Simulation summary

Compound & Space group & System & Functional & Remark & Result & measured \\
\hline
LiGdCl4 (lithium gadolinium chloride) & No. 88 & - & r2SCAN+rVV10 & - & atomic volume 22.6 Å^3/atom & volume = 22.91 Å³/atom (diffraction) \\
intermetallic Ti3In & No. 223 & - & r2SCAN & - & net magnetic moment μ 0.00 μ_B/atom & - \\
LiCd2AlS4 (lithium cadmium aluminum sulfide) & No. 164 & - & HSEsol & - & net magnetic moment μ 0.00 μ_B/atom & - \\
LiTl2InF6 (lithium thallium indium fluoride) & No. 225 & - & PBE0 & - & net magnetic moment μ 0.00 μ_B/atom & - \\
LiZnTlSb2 (lithium zinc thallium antimonide) & No. 42 & - & r2SCAN & - & net magnetic moment μ 0.00 μ_B/atom & - \\
NaSr2ScSe4 & Cmmm & - & G0W0@r2SCAN, before the exciton & - & calculated QP gap Eg (G₀W₀, no e–h interaction) 3.46 eV & - \\
BaPb2F6 & P3 & - & PBE0 & - & calculated direct gap Eg^dir 6.08 eV; ρ_calc 7.34 g cm⁻³; E_hull (compound itself excluded from the hull) 42 meV atom⁻¹ & - \\
TiCoAs & Pnma & - & r2SCAN & - & atomic volume 13.3 Å^3/atom & - \\
intermetallic Pa5Bi3 & No. 193 & - & r2SCAN+rVV10 & - & maximum local magnetic moment 1.09 μ_B; net magnetization 0.36 T; absolute DOS spin polarization at EF 33 %; energy by which FM order is favored over the best competing order 17 meV per magnetic atom & - \\
NaBaVO4 (sodium barium vanadium oxide) & No. 1 & - & r2SCAN+U & - & ρ_calc 4.21 g cm⁻³ & - \\
Fe3SbAs2O12 & I41md & - & r2SCAN+U & - & net magnetic moment μ 0.00 μ_B/atom & - \\
MgC2 (magnesium carbide) & No. 136 & - & HSE06 & - & calculated direct gap Eg^dir 4.01 eV; ρ_calc 2.10 g cm⁻³; E_hull (compound itself excluded from the hull) 408 meV atom⁻¹ & density = 2.07 g/cm³ (tetragonal) \\
YWC2 (yttrium tungsten carbide) & No. 194 & - & r2SCAN & - & Fermi-level density of states projected onto carbon p orbitals 0.197 per eV per atom of any kind & - \\
KTlCrCl4 (potassium thallium chromium chloride) & No. 4 & - & r2SCAN+rVV10 & - & E_form -1.63 eV atom⁻¹ & - \\
intermetallic LaCoSn2 & No. 63 & - & r2SCAN & - & ρ_calc 7.71 g cm⁻³; cohesive energy 4.29 eV atom⁻¹ & - \\
TiRuGe (titanium ruthenium germanide) & No. 189 & - & r2SCAN & - & net magnetic moment μ 0.00 μ_B/atom & - \\
TiMnB & Pnma & - & r2SCAN & - & net magnetic moment μ 0.00 μ_B/atom & - \\
intermetallic Ba2Mg14Al3 & No. 166 & - & PBEsol & - & ρ_calc 2.50 g cm⁻³; electronic density of states at the Fermi level N(EF) 0.44 per eV per atom & - \\
KNpIrH6 (potassium neptunium iridium hydride) & No. 129 & - & r2SCAN & - & atomic volume 12.5 Å^3/atom & - \\
Ni4MnO5 (nickel manganese oxide) & No. 194 & - & r2SCAN+U & - & calculated band gap 2.85 eV & - \\
LiBePO4 & Pc & - & r2SCAN & - & ρ_calc 2.69 g cm⁻³; E_hull (compound itself excluded from the hull) 8 meV atom⁻¹; cohesive energy 5.57 eV atom⁻¹ & - \\
LiLuF4 (lithium lutetium fluoride) & No. 88 & - & r2SCAN0 & - & atomic volume 11.3 Å^3/atom & - \\
SmSI & No. 166 & - & HSE06 & 4f levels left out & calculated direct gap Eg^dir 3.56 eV & - \\
YMgIr4B4 (yttrium magnesium iridium boride) & No. 22 & no spin & r2SCAN & - & G 50 GPa; elastic modulus 139 GPa & - \\